Calculated properties

tetragonal CrMoSr2O6 in P4/mmm; PET-OMat-S (machine-learned potential) (remark: not the ground state); elastic constant C44 76.19 GPa; Poisson's ratio (Voigt–Reuss–Hill average) 0.258; polycrystalline longitudinal sound velocity 7.001 km/s; transverse sound velocity vt of the polycrystalline aggregate 4.001 km/s; elastic Debye temperature θD 567.6 K
InAuSb2 in P3m1; PET-OMat-S (machine-learned potential); elastic constant C44 5.28 GPa
trigonal Ga6PAs5 in P3m1; PET-OMat-S (machine-learned potential); elastic constant C44 35.31 GPa; Poisson's ratio (Voigt–Reuss–Hill average) 0.237; theoretical Vickers hardness (Hv, empirical model) 5.986 GPa; polycrystalline longitudinal sound velocity 4.848 km/s; transverse sound velocity vt of the polycrystalline aggregate 2.847 km/s; elastic Debye temperature θD 328.9 K
L10 PdAu; MACE-MPA-0 (machine-learned potential); elastic constant C44 71.13 GPa; Poisson's ratio (Voigt–Reuss–Hill average) 0.377; polycrystalline longitudinal sound velocity 3.552 km/s; transverse sound velocity vt of the polycrystalline aggregate 1.581 km/s; elastic Debye temperature θD 207.5 K
hexagonal NbTaN2 in P-6; PET-MAD-S 1.6 (machine-learned potential); elastic constant C44 182.0 GPa; Poisson's ratio (Voigt–Reuss–Hill average) 0.240; polycrystalline longitudinal sound velocity 6.696 km/s; transverse sound velocity vt of the polycrystalline aggregate 3.917 km/s; elastic Debye temperature θD 572.8 K
Be5S4Te in I-4m2; PET-MAD-S 1.6 (machine-learned potential); elastic constant C44 72.99 GPa; Poisson's ratio (Voigt–Reuss–Hill average) 0.237; polycrystalline longitudinal sound velocity 7.172 km/s; transverse sound velocity vt of the polycrystalline aggregate 4.209 km/s; elastic Debye temperature θD 552.6 K
rhombohedral Ga3Al4As7 in R3m; MACE-MPA-0 (machine-learned potential); elastic constant C44 29.94 GPa; Poisson's ratio (Voigt–Reuss–Hill average) 0.303; theoretical Vickers hardness (Hv, empirical model) 5.211 GPa; polycrystalline longitudinal sound velocity 5.361 km/s; transverse sound velocity vt of the polycrystalline aggregate 2.849 km/s; elastic Debye temperature θD 331.0 K
hexagonal CdSe; Stillinger-Weber (force field); elastic constant C44 28.93 GPa; Poisson's ratio (Voigt–Reuss–Hill average) 0.255; polycrystalline longitudinal sound velocity 4.074 km/s; transverse sound velocity vt of the polycrystalline aggregate 2.335 km/s; elastic Debye temperature θD 255.3 K; vs measured: C44 = 13.4 GPa, Poisson's ratio = 0.37, longitudinal speed of sound = 3.63 km/s, transverse speed of sound = 1.59 km/s, Debye temperature = 181 K
hexagonal HgCu3NiCo3 in P-6m2; PET-OMat-S (machine-learned potential); elastic constant C44 42.01 GPa
trigonal Ge2BiInS5 in P3m1; rVV10; elastic constant C44 15.89 GPa; Poisson's ratio (Voigt–Reuss–Hill average) 0.335
tetragonal NbTiPb2O6 in P4/mmm; SevenNet-0 (machine-learned potential); elastic constant C44 59.59 GPa
tetragonal Hg5S4Te in I-4m2; PET-OMat-S (machine-learned potential); elastic constant C44 16.75 GPa; Poisson's ratio (Voigt–Reuss–Hill average) 0.364; polycrystalline longitudinal sound velocity 2.946 km/s; transverse sound velocity vt of the polycrystalline aggregate 1.362 km/s; elastic Debye temperature θD 149.0 K
Co3Fe in P-3m1; PET-OMat-S (machine-learned potential); elastic constant C44 40.80 GPa; Poisson's ratio (Voigt–Reuss–Hill average) 0.320; polycrystalline longitudinal sound velocity 4.856 km/s; transverse sound velocity vt of the polycrystalline aggregate 2.500 km/s; elastic Debye temperature θD 374.3 K
tetragonal ReW2Nb in P4mm; PET-OMat-S (machine-learned potential); elastic constant C44 120.8 GPa; Poisson's ratio (Voigt–Reuss–Hill average) 0.298; polycrystalline longitudinal sound velocity 5.221 km/s; transverse sound velocity vt of the polycrystalline aggregate 2.801 km/s; elastic Debye temperature θD 366.8 K
Cs2SnGeI6 in P4/m; PET-OMAD-S (machine-learned potential); elastic constant C44 6.09 GPa; Poisson's ratio (Voigt–Reuss–Hill average) 0.287; polycrystalline longitudinal sound velocity 2.518 km/s; transverse sound velocity vt of the polycrystalline aggregate 1.377 km/s; elastic Debye temperature θD 131.2 K
Ca2Hg3Si in R-3m; SevenNet-0 (machine-learned potential); elastic constant C44 9.83 GPa